First-principles data

Formula, Space group, Case, experimental value, Functional, Result
AgIn3As2Te2, "P-4m2, no. 115", -, -, HSE06 hybrid DFT, computed Eg 0.44 eV
tin disulfide, "Pnnm, no. 58", -, SnS2 (P-3m1): smallest direct gap 2.88 eV (optical measurement), mBJ, computed smallest valence-to-conduction band gap at the same k-point 0.953 eV
InAlN2, "P3m1, no. 156", +1.6% uniaxial strain along [1-100], "Al0.5In0.5N (alloy, wurtzite, P63mc): optical gap 2.56 eV (film, sputtered on sapphire, degenerate n-type 10^20-10^21 cm-3, Burstein-Moss shifted)", HSE06 hybrid DFT, computed smallest valence-to-conduction band gap at the same k-point 2.050 eV
RuPb2, I4/mcm, at 3 GPa, -, DFT (PBEsol), density of states within about 0.2 eV of the Fermi energy 0.849 states/eV per atom